Calculated properties

With DFT-r2SCAN, we obtain for PdIrSe₂ [P4₂/m] a magnetization M of 0.0 Bohr magnetons per atom. In experiments on SrGeOS2 (P212121), the band gap is 3.9 eV (298 K, UV-vis diffuse reflectance). With DFT-HSE06, we obtain for SrGeOS2 [P212121] a calculated Eg of 4.2 eV. Calculations on NaLiGeO₃ [P2₁] with DFT-r2SCAN yield a mass per unit volume of 3.46 g/cm³, a signed distance to the hull of all other phases (positive above) of 6 meV/atom and a cohesive energy (E_coh) of 4.54 eV/atom. With r2SCANh, we obtain for HfNH [F4̄3m] a calculated direct gap Eg^dir of 3.29 eV, a mass per unit volume of 10.59 g/cm³ and a signed distance to the hull of all other phases (positive above) of -64 meV/atom. Calculations on KFe2F6 [Imm2] with r2SCAN+U yield a magnetization M of 0.1 Bohr magnetons per atom. With DFT-r2SCAN, we obtain for LiNbVF₆ [P4₂nm] a mass per unit volume of 4.21 g/cm³, a signed distance to the hull of all other phases (positive above) of 98 meV/atom and a cohesive energy (E_coh) of 5.04 eV/atom. With r2SCAN+rVV10, we obtain for CaNi2P2 [I4/mmm] a mass per unit volume of 5.22 g/cm³, a cohesive energy (E_coh) of 4.77 eV/atom and a DOS(EF) of 0.40 per eV per atom. With DFT-PBE, we obtain for C40 niobium disilicide a magnetization M of 0.0 Bohr magnetons per atom. Calculations on Ni₂AlSi₃ [R3m] (pH: 7) with a Pourbaix diagram (r2SCAN, with tabulated energies of ions and oxides) yield a Pourbaix decomposition energy at pH 7 and 1.23 V of 6.23 eV/atom, an atomic fraction lost to dissolution or gas evolution at pH 7 and 1.23 V (excluding O and H) of 67 % and a PBR based on oxygen-containing solid products (pH 7, 1.23 V) of 1.0. With DFT-PBE, we obtain for Cs₃SbSe₄ [I4̄3m] (no spin) a ΔEf of -0.9 eV/atom. With DFT-r2SCAN, we obtain for Li₂ZrAs₂ [P3̄m1] a mass per unit volume of 4.54 g/cm³ and a DOS(EF) of 0.06 per eV per atom. Calculations on LuMn2 [Cmcm] with DFT-r2SCAN yield an average volume per atom of 18 A^3/atom.